Computed values

Within r2SCAN, Gd₁₆O₂₃ (No. 1) (remark: the magnetic order is undecided) is found to have a maximum on-site magnetic moment of 6.88 μB, a saturation magnetisation μ_0M_s of 0.26 T and a FM stabilisation energy against the most favourable competing order of -8.7 meV per magnetic atom.
K₁₄LaTcSi₄O₂₀ (No. 82) was studied in r2SCAN, where its ΔH_f equals -2.3 eV atom⁻¹.
Y₄InN₅ (No. 12) was studied in r2SCAN, where its ΔH_f equals -1.5 eV atom⁻¹.
Within r2SCAN+rVV10, Al₂Sn₃N₄ (No. 156) is found to have a ΔH_f of -0.7 eV atom⁻¹.
Within r2SCAN+U, Ba₂CuSbO₆ (No. 225) is found to have a net magnetic moment μ of 0.0 μB per atom.
Within r2SCAN+rVV10, the (010) surface of AlSI (Pca21) is found to have a VBM depth below vacuum of 6.6 eV.
PbCuO₂ (No. 74) was studied in r2SCAN, where its largest altermagnetic splitting between spin-up and spin-down bands equals 0.21 eV, its mean altermagnetic band splitting equals 0.040 eV and its energy of the lowest non-altermagnetic order relative to the lowest altermagnetic order equals 13.9 meV per magnetic atom.
Bi4IrO9 (P1) was studied in r2SCAN, where its shear elastic modulus equals 35 GPa and its E equals 92 GPa.
Within r2SCAN, MnSb2O6 (P-31m) is found to have a maximum on-site magnetic moment of 4.32 μB, a saturation magnetisation μ_0M_s of 0.00 T and a FM stabilisation energy against the most favourable competing order of -7 meV per magnetic atom. In the lab, it shows a saturation moment per atom of 0.5444 μB (powder, in a saturating field, 2.4 K, pulsed-field magnetisation up to 25 T). In the lab, MnSb2O6 (trigonal chiral P321) shows an ordered moment of 4.6 μB (for Mn, 2.6 K, neutron powder diffraction).
Within r2SCAN+rVV10, LaCO (No. 12) is found to have a ΔH_f of -2.1 eV atom⁻¹. As measured, it has a formation enthalpy of -1339 kJ/mol for La2O2C2, or -2.313 eV/atom (CO equilibrium pressure over La2O3 + C).
Within r2SCAN+U, ordered Cu₂W₀.₇₅Mo₀.₂₅TcO₆ (No. 148) is found to have a maximum on-site magnetic moment of 1.57 μB, a saturation magnetisation μ_0M_s of 0.00 T and a FM stabilisation energy against the most favourable competing order of -65 meV per magnetic atom.
CdGaAlSnP4 (I-4) was studied in r2SCAN, where its V/N equals 23 Å³ per atom.
LiTiCoGe (F-43m) was studied in r2SCAN, where its net magnetic moment μ equals 0.0 μB per atom.
Ru3Si (I4/mmm) was studied in r2SCAN, where its density equals 10.44 g/cc, its energy above the lowest-energy combination of other phases equals 202 meV atom⁻¹, its cohesive energy equals 6.02 eV atom⁻¹ and its electronic density of states at the Fermi level N(E_F) equals 0.82 per eV per atom.
Al3BC3 (P63/mmc) was studied in r2SCAN, where its bulk modulus B_0 equals 159 GPa. Experiment gives Al3BC3 (phase not stated) a bulk modulus of 123 GPa (ceramic).
The (112) surface of BaLa3Y2ScHfO12 (P1) was studied in r2SCAN, where its surface energy σ equals 1.2 J m⁻².